DFT results

Within optB88-vdW, brownmillerite Ca2Fe2O5 is found to have a bulk modulus B of 128 GPa.
antifluorite Be2C was studied in HSE06+D3, where its bulk modulus B equals 225 GPa.
strontianite (SrCO3) in Pnma was studied in HSEsol, where its bulk modulus B equals 66 GPa. In experiments on it, the bulk modulus is 58 GPa (strontianite, isothermal, pressure derivative assumed 4, DAC compression).
Within PBE0, cubic ZrW2O8 in P213 is found to have a bulk modulus B of 101 GPa. As measured, it has a bulk modulus of 104.3 GPa (0 K, resonant ultrasound).
Within DFT-HSE06, MgSiO3 ilmenite is found to have a bulk modulus B of 213 GPa. Experimentally, MgSiO3 (R-3) has a bulk modulus of 212 GPa (ilmenite, Brillouin scattering).
Within DFT-PBE, hexagonal Ti5Si3 is found to have a bulk modulus B of 140 GPa. As measured, it has a bulk modulus of 140 GPa (single crystal, Hill average of elastic constants measured by resonance).
Within HSEsol, Mn2SiO4 olivine is found to have a bulk modulus B of 135 GPa. Measurements on Mn2SiO4 (Pnma) find a bulk modulus of 128 GPa (298 K, isothermal).
CoCO3 in R-3c was studied in BEEF-vdW, Reuss's bound, as under hydrostatic pressure, where its bulk modulus B equals 100 GPa. In the lab, CoCO3 (R-3c) shows a bulk modulus of 125 GPa.